Computed values

Ca2Ga2O5 (No. 61) was studied in DFT-r2SCAN, where its V/N equals 12.7 Å³ per atom.
Al2Ti7O15 (No. 12) was studied in DFT-r2SCAN, where its V/N equals 10.4 Å³ per atom. Experimentally, Al2Ti7O15 (C2/m) has a volume of 10.13 Å³/atom (diffraction).
Within r2SCAN+rVV10, NaSn2Te3 (No. 12) is found to have a V/N of 30.5 Å³ per atom.
Be2GeSiP4 (No. 82) was studied in r2SCAN+rVV10, where its V/N equals 17.0 Å³ per atom.